First-principles data

Calculations on CaF2-type PtGa₂ with PET-OMat-S (machine-learned potential) yield a longitudinal wave velocity of the polycrystalline aggregate of 3.417 km/s, a polycrystalline transverse sound velocity of 1.390 km/s and an elastic Debye temperature θD of 178.2 K.
In the lab, Pd2Si (P-62m) shows a Debye temperature of 337 K (calorimetric, low-temperature specific heat). Calculations on Pd₂Si (Fm-3m, no. 225) with PET-OMat-S (machine-learned potential) yield a longitudinal wave velocity of the polycrystalline aggregate of 4.887 km/s, a polycrystalline transverse sound velocity of 2.026 km/s and an elastic Debye temperature θD of 272.9 K.
Calculations on FePt₂Ni (P4/mmm, no. 123) with LDA (remark: not the ground state) yield a longitudinal wave velocity of the polycrystalline aggregate of 5.014 km/s, a polycrystalline transverse sound velocity of 2.595 km/s and an elastic Debye temperature θD of 369.0 K.
With SevenNet-0 (machine-learned potential), we obtain for MgZnIn₄O₈ (F-43m, no. 216) a longitudinal wave velocity of the polycrystalline aggregate of 5.684 km/s, a polycrystalline transverse sound velocity of 2.830 km/s and an elastic Debye temperature θD of 399.3 K.
When BaZrO3 (Pm-3m) at ambient pressure is measured, the Debye temperature is 544 K (from elastic constants, ultrasonic pulse echo). Calculations on cubic BaZrO₃ (Pm-3m, no. 221) (under 5 GPa pressure) with PET-MAD-S 1.6 (machine-learned potential) yield a longitudinal wave velocity of the polycrystalline aggregate of 7.050 km/s, a polycrystalline transverse sound velocity of 4.097 km/s and an elastic Debye temperature θD of 556.3 K.
Calculations on Ga₂AlAs₃ (I-4m2, no. 119) with PBEsol yield a longitudinal wave velocity of the polycrystalline aggregate of 5.145 km/s, a polycrystalline transverse sound velocity of 2.964 km/s and an elastic Debye temperature θD of 346.0 K.
Calculations on Al₃Ni (Pm-3m, no. 221) with MACE-MPA-0 (machine-learned potential) yield a longitudinal wave velocity of the polycrystalline aggregate of 6.202 km/s, a polycrystalline transverse sound velocity of 2.829 km/s and an elastic Debye temperature θD of 396.0 K.
Calculations on CsCl-type FeAl with PBEsol yield a longitudinal wave velocity of the polycrystalline aggregate of 7.534 km/s, a polycrystalline transverse sound velocity of 4.313 km/s and an elastic Debye temperature θD of 632.0 K.
In the lab, CdO (Fm-3m) shows a Debye temperature of 415 K (cubic). Calculations on CdO (Fm-3m) with PBE (remark: doubtful) yield a longitudinal wave velocity of the polycrystalline aggregate of 4.894 km/s, a polycrystalline transverse sound velocity of 2.402 km/s and an elastic Debye temperature θD of 335.9 K.
Calculations on NbFe₂Al (Fm-3m, no. 225) (cell parameters taken from VFe₂Al) with MACE-MPA-0 (machine-learned potential) yield a longitudinal wave velocity of the polycrystalline aggregate of 8.474 km/s, a polycrystalline transverse sound velocity of 4.504 km/s and an elastic Debye temperature θD of 659.4 K.
As measured, LiCl (Fm-3m) has a Debye temperature of 422 K. As measured, LiCl (rock salt, Fm-3m) has a longitudinal speed of sound of 5.256 km/s (295 K, Hill average of single-crystal constants, ultrasonic pulse) and a transverse speed of sound of 3.046 km/s (295 K, Hill average of single-crystal constants, ultrasonic pulse). With SevenNet-0 (machine-learned potential), we obtain for LiCl (F-43m, no. 216) a longitudinal wave velocity of the polycrystalline aggregate of 4.383 km/s, a polycrystalline transverse sound velocity of 2.138 km/s and an elastic Debye temperature θD of 258.8 K.
Calculations on Mn2PtNi (P4/mmm) with PBEsol (remark: not the ground state) yield a longitudinal wave velocity of the polycrystalline aggregate of 4.661 km/s, a polycrystalline transverse sound velocity of 2.507 km/s and an elastic Debye temperature θD of 353.8 K.